Computed values

Compound & Symmetry & Theory & Remark & Theoretical band-gap energy [eV] & lab value \\
\hline
RbSr2IO6 & R-3 & hybrid DFT (HSE06) & - & 4.56 & - \\
TiGe$_{3}$O$_{8}$ & P3$_{1}$21, #152 & hybrid DFT (HSE06) & - & 5.90 & - \\
Cu$_{24}$BiAs$_{7}$S$_{32}$ & P$\bar{4}$2m, #111 & r2SCANh & - & 0.30 & - \\
AuSrRbTe & P4/mmm, #123 & hybrid DFT (HSE06) & - & 2.26 & - \\
Li2NdCuOSeS & Pmmn & r2SCAN+rVV10 & 4f levels left out & 2.34 & - \\
Al$_{6}$Zn$_{3}$SiP$_{4}$Se$_{8}$ & P2, #3 & DD-r2SCANH with spin-orbit coupling & - & 3.08 & - \\
Ga$_{2}$Y$_{4}$O$_{9}$ & P2$_{1}$/c, #14 & DFT (r2SCAN) & - & 4.28 & - \\
ordered Cd$_{0.8}$Zn$_{0.2}$O & I4/m, #87 & r2SCAN+rVV10 & - & 0.21 & Cd0.8Zn0.2O (alloy, Fm-3m): optical gap 2.52 eV (film, Optical gap) \\